Computed values

Compound & Space group & experiment & Theory & Calculated band gap [eV] \\
\hline
C10H15N3O2 & P2/c & - & HSE06 hybrid DFT & 2.27 \\
triclinic NiK$_{6}$Si$_{2}$O$_{8}$ & P$\bar{1}$ & - & r2SCAN+U & 2.86 \\
CrSe2 & P63/mmc & CrSe2 (1H (trigonal prismatic) monolayer, P63/mmc): band gap 0.75 eV (monolayer, film, nanostructure, scanning tunneling spectroscopy) & HSE06 hybrid DFT & 0.37 \\
orthorhombic tantalum cobalt silicide (TaCoSi) & Pnma & - & HSE06 hybrid DFT & 0.00 \\
monoclinic ScAgP$_{2}$O$_{7}$ & C2 & - & HSE06 hybrid DFT & 4.96 \\
BaV2O2F8 & P-1 & - & HSE06 hybrid DFT & 5.21 \\
CaIn6 & P4/nbm & - & r2SCAN meta-GGA & 0.00 \\
monoclinic yttrium magnesium hafnium oxide (Y$_{2}$MgHfO$_{6}$) & P2$_{1}$/c & - & HSE06 hybrid DFT & 6.41 \\
monoclinic cesium lithium cadmium oxide (CsLiCd$_{3}$O$_{4}$) & Cm & - & HSE06 hybrid DFT & 2.28 \\
tetragonal yttrium scandium antimonide (YScSb$_{2}$) & P4/mmm & - & HSE06 hybrid DFT & 0.00 \\
rhombohedral lutetium aluminum oxide (Lu$_{3}$AlO$_{6}$) & R$\bar{3}$ & - & HSE06 hybrid DFT & 6.13 \\
trigonal strontium silver aluminum fluoride (SrAgAlF$_{6}$) & P$\bar{3}$1c & - & HSE06 hybrid DFT & 5.12 \\
monoclinic SnLa$_{6}$Ge$_{2}$Te$_{3}$ & C2/m & - & HSE06 hybrid DFT & 0.00 \\
trigonal sodium thallium manganese bromide (NaTl$_{3}$Mn$_{2}$Br$_{9}$) & P$\bar{3}$m1 & - & HSE06 hybrid DFT & 0.00 \\
Ti4Zn2N & Fd-3m & - & r2SCAN meta-GGA & 0.00 \\
orthorhombic barium scandium oxide (Ba$_{2}$Sc$_{2}$O$_{5}$) & Ima2 & - & GW (G0W0@r2SCAN) & 4.64 \\